DFT results

* BaCdS2 [#62]: a Pourbaix diagram (r2SCAN+rVV10, with tabulated energies of ions and oxides) maximum fraction of atoms other than O and H dissolved or released as gas at pH 7 between −0.7 and 0.7 V 100 %, V(O-containing solid products)/V(parent) at maximum ΔG_pbx over −0.7 to 0.7 V, pH 7 0.0, maximum aqueous decomposition free energy ΔG_pbx between −0.7 and 0.7 V at pH 7 2.13 eV atom⁻¹
* CuHgGaSe3 [#20]: a Pourbaix diagram (r2SCAN, with tabulated energies of ions and oxides) maximum fraction of atoms other than O and H dissolved or released as gas at pH 7 between −0.7 and 0.7 V 50 %, V(O-containing solid products)/V(parent) at maximum ΔG_pbx over −0.7 to 0.7 V, pH 7 0.0, maximum aqueous decomposition free energy ΔG_pbx between −0.7 and 0.7 V at pH 7 0.43 eV atom⁻¹
* Ba2Bi2O2Se3 [#12]: a Pourbaix diagram (r2SCAN+rVV10, with tabulated energies of ions and oxides) maximum fraction of atoms other than O and H dissolved or released as gas at pH 7 between −0.7 and 0.7 V 71 %, V(O-containing solid products)/V(parent) at maximum ΔG_pbx over −0.7 to 0.7 V, pH 7 0.0, maximum aqueous decomposition free energy ΔG_pbx between −0.7 and 0.7 V at pH 7 0.75 eV atom⁻¹
* TlBiSe2 [R-3m]: a Pourbaix diagram (r2SCAN+rVV10, with tabulated energies of ions and oxides) maximum fraction of atoms other than O and H dissolved or released as gas at pH 7 between −0.7 and 0.7 V 75 %, V(O-containing solid products)/V(parent) at maximum ΔG_pbx over −0.7 to 0.7 V, pH 7 0.0, maximum aqueous decomposition free energy ΔG_pbx between −0.7 and 0.7 V at pH 7 0.54 eV atom⁻¹